Task: estimate the DFT-r2SCAN result for Sr2AlO3F [P4/nmm].
Answer: atomic volume 13.1 Å^3/atom

Task: estimate the DFT-r2SCAN result for rhombohedral Ba2HgO3 [R-3m].
Answer: atomic volume 22.7 Å^3/atom

Task: estimate the r²SCAN+U result for rhombohedral Ca3NiO6Ti [R-3c].
Answer: atomic volume 11.9 Å^3/atom

Task: estimate the DFT-r2SCAN result for tetragonal CuGa2Ti [P4/mmm].
Answer: atomic volume 14.2 Å^3/atom

Q: What does DFT-r2SCAN give for Rb2TlIrO4 [I-4m2]?
A: The atomic volume is 19.4 Å^3/atom.

Task: estimate the r²SCAN+rVV10 result for monoclinic CrMo2S2Se4 [Pc].
Answer: atomic volume 19.4 Å^3/atom

Q: What does DFT-r2SCAN give for rhombohedral Ba6IrPt2 [R-3]?
A: The atomic volume is 44.5 Å^3/atom.

Q: What does DFT-r2SCAN give for tetragonal Hf2NbRu3 [P4/mmm]?
A: The atomic volume is 16.4 Å^3/atom.

Task: estimate the r²SCAN+rVV10 result for C5H11N13O7 [P-1].
Answer: atomic volume 8.8 Å^3/atom
As measured, C5H11N13O7 (P-1) has a volume of 9.30 Å³/atom (160 K, diffraction).

Q: What does DFT-r2SCAN give for V2Co3Si [P63/mmc]?
A: The atomic volume is 11.6 Å^3/atom.

Q: What does DFT-r2SCAN give for Ta2Fe5SiB2 [P4/mbm]?
A: The atomic volume is 10.5 Å^3/atom.

Task: estimate the DFT-r2SCAN result for monoclinic Cr2TiV6 [C2/m].
Answer: atomic volume 13.3 Å^3/atom